L12 CrPt3 in Pm-3m; DFT-r2SCAN; lattice constant a 3.896 Å [experimental value: a = 3.874 Å (quoted Cr-Cr distance along the cube edge)]
Zr2Sn3S5Se5 in P3m1, Br substituting for Se (site 5 of 5), 1 in 15; r2SCAN+D3(BJ); lattice constant a 3.739 Å; lattice constant c 30.33 Å; mean distance from the doped site to its 3 nearest neighbours 2.851 Å; change in volume per atom 0.031 %
ordered Mg0.5Zn0.5O in P-6m2, #187; DFT-r2SCAN; lattice constant a 3.471 Å; lattice constant c 4.276 Å; density 4.530 g/cm³; mean distance to the nearest neighbour 2.004 Å; mean distance from O to its 5 nearest neighbours 2.057 Å
ordered InP0.125As0.875 in Amm2, #38, indium-site mercury (site 3 of 5), substitution level 1/16; DFT-r2SCAN; lattice constant a 4.271 Å; lattice constant b 17.23 Å; lattice constant c 12.22 Å; mean distance from the doped site to its 4 nearest neighbours 2.626 Å; change in volume per atom -0.140 %
Bi2Te3-type In2Te3 in R-3m, Sn substituting for In, 1 in 14; r2SCAN+D3(BJ); lattice constant a 4.258 Å; lattice constant c 29.67 Å; mean distance from the doped site to its 6 nearest neighbours 3.026 Å; change in volume per atom 0.688 %
Ti3AuAl2 in Cmmm; DFT-r2SCAN; lattice constant a 3.911 Å; lattice constant b 11.82 Å; lattice constant c 4.175 Å; density 6.787 g/cm³; mean distance to the nearest neighbour 2.746 Å; shortest distance between two atoms 2.719 Å
ordered Sn0.5Si2.5Ge2C in P3m1, #156; DFT-r2SCAN; lattice constant a 3.718 Å; lattice constant c 18.47 Å
La3MnAlS7 in P63, Y substituting for La, 1 in 6; DFT-HSE06 (remark: not the ground state); lattice constant a 10.12 Å; lattice constant c 6.152 Å; mean distance from the doped site to its 11 nearest neighbours 3.151 Å; change in volume per atom -1.512 %
ordered Cd0.2Zn0.8O in I-4m2, #119; DFT-r2SCAN; lattice constant a 3.275 Å; lattice constant c 23.46 Å
Ti2Ni2InSb in I-42d, #122; DFT-HSE06; lattice constant a 5.879 Å; lattice constant c 11.78 Å; density 7.337 g/cm³; mean distance to the nearest neighbour 2.532 Å; mean distance from Ti to its 4 nearest neighbours 2.548 Å
ordered Hf1.5Zr1.5Co2Si3 in Amm2, #38; DFT-r2SCAN; lattice constant a 12.80 Å; lattice constant b 3.815 Å; lattice constant c 9.958 Å
Y2Ir3Rh in R-3m, #166, rhodium-site ruthenium, substitution level 1/4; DFT-r2SCAN; lattice constant a 5.336 Å; lattice constant c 13.02 Å; mean distance from the doped site to its 6 nearest neighbours 2.644 Å; change in volume per atom 0.063 %
In6AlP5Sb2 in R3m, S substituting for P (site 2 of 5), 5% S; DFT-r2SCAN; lattice constant a 4.276 Å; lattice constant c 73.28 Å; change in volume per atom 0.548 %
WAl5 in P6322, #182, tungsten-site lutetium, substitution level 1/8; DFT-r2SCAN; lattice constant a 4.899 Å; lattice constant c 8.906 Å; mean distance from the doped site to its 12 nearest neighbours 2.861 Å; change in volume per atom 2.072 %
δ-Sb2Te, antimony-site manganese (site 3 of 3), substitution level 1/24; r2SCAN+rVV10; lattice constant a 4.279 Å; lattice constant c 17.68 Å; mean distance from the doped site to its 3 nearest neighbours 2.809 Å; change in volume per atom -2.126 %
La3In5 in Cmcm, #63; DFT-r2SCAN; lattice constant a 10.44 Å; lattice constant b 8.492 Å; lattice constant c 10.68 Å
Sr3Ca5 in Cmmm; DFT-r2SCAN; lattice constant a 11.54 Å; lattice constant b 11.58 Å; lattice constant c 5.731 Å
double perovskite Ba2MgTeO6, tellurium-site tungsten, substitution level 1/4; DFT-r2SCAN; lattice constant a 8.131 Å; mean distance from the doped site to its 6 nearest neighbours 1.934 Å; change in volume per atom -0.228 %
NbTi3O8 in C2/m, #12, titanium-site hafnium (site 1 of 2), substitution level 1/12; DFT-r2SCAN; lattice constant a 9.354 Å; lattice constant b 5.997 Å; lattice constant c 4.671 Å; mean distance from the doped site to its 6 nearest neighbours 2.069 Å; change in volume per atom 1.207 %
ordered Sn0.25Ge0.75O2 in Cmmm, #65, oxygen-site nitrogen (site 1 of 3), substitution level 1/16; DFT-r2SCAN; lattice constant a 6.344 Å; lattice constant b 6.428 Å; lattice constant c 5.955 Å; mean distance from the doped site to its 3 nearest neighbours 1.965 Å; change in volume per atom 0.952 %
HfPd5Al in P4/mmm, #123, hafnium-site titanium, 12.5% Ti doping; DFT-r2SCAN; lattice constant a 4.005 Å; lattice constant c 6.904 Å; mean distance from the doped site to its 12 nearest neighbours 2.782 Å; change in volume per atom -0.466 %
Sc4CoZnGa2 in R-3m, #166; DFT-r2SCAN; lattice constant a 4.666 Å; lattice constant c 22.81 Å
Ca2IrCuN in P4/mmm, #123; DFT-r2SCAN; lattice constant a 4.983 Å; lattice constant c 3.749 Å
FeCoPtNi5 in P4/mmm, #123; DFT-PBEsol; lattice constant a 3.551 Å; lattice constant c 7.081 Å